crystal	symmetry	functional	remark	calculated E$_{gap}$ [eV]	measured
La$_{4}$Ti$_{3}$O$_{12}$	P2$_{1}$/c, No. 14	HSE	-	4.4	La4Ti3O12 (R-3): band gap = 3.9 eV (powder, diffuse reflectance)
Cd$_{5}$(SH)S$_{4}$Cl	Pmn2$_{1}$, No. 31	HSE06+D3	-	2.3	-
BaWS$_{4}$	P2$_{1}$/c, No. 14	HSE	-	2.6	-
NaGaSe$_{2}$	I4/mcm, No. 140	HSE	-	2.6	-
RbGdSi(CN2)4	I-4	HSE	-	5.6	-
Na$_{3}$CuNb$_{4}$O$_{12}$	P$\bar{1}$, No. 2	r²SCAN	-	1.8	-
Ga$_{2}$Ti$_{2}$O$_{7}$	P2$_{1}$/c, No. 14	HSE	-	5.0	-
Tc$_{23}$Ni$_{6}$Pd$_{15}$	Pm, No. 6	r²SCAN	-	0.0	-
BiRhTi$_{4}$Sn$_{14}$O$_{40}$	P1, No. 1	r2SCANh	-	1.6	-
Ca2CrO4	Pbam	HSE	-	2.2	-
Sr$_{2}$TiGeO$_{6}$	P4/mmm, No. 123	HSE	-	4.1	-
TiSi$_{2}$N$_{4}$	R$\bar{3}$, No. 148	HSE	-	3.2	-
BiScS$_{3}$	R3c, No. 161	HSE06 with spin-orbit coupling	-	1.6	-
brownmillerite Sr$_{2}$FeScO$_{5}$	-	r2SCAN+U	-	3.0	-
Nd$_{2}$Rh$_{2}$Al	Cmce, No. 64	r²SCAN	4f levels left out	0.0	-
NaGaTe2	I4/mcm	HSE	-	0.9	-
Cd$_{2}$OsO$_{6}$	P4$_{2}$/mnm, No. 136	HSE	-	1.4	-
BaYSnP$_{3}$	Cmcm, No. 63	HSE	-	0.7	-
In17PaMo2TcO36	P1	HSE	-	2.1	-
CdHfTa$_{2}$O$_{8}$	C2/c, No. 15	HSE	-	5.7	-
Ba12Sr4Ca7Mo8O45(BO3)	P1	HSE	-	1.4	-
LuCuMg$_{3}$S$_{5}$	Cmcm, No. 63	r²SCAN	-	2.0	-
LiGaSiTeS3	P1	HSE	-	3.4	-
ScPaHf$_{23}$Si$_{7}$O$_{64}$	P1, No. 1	HSE	-	5.5	-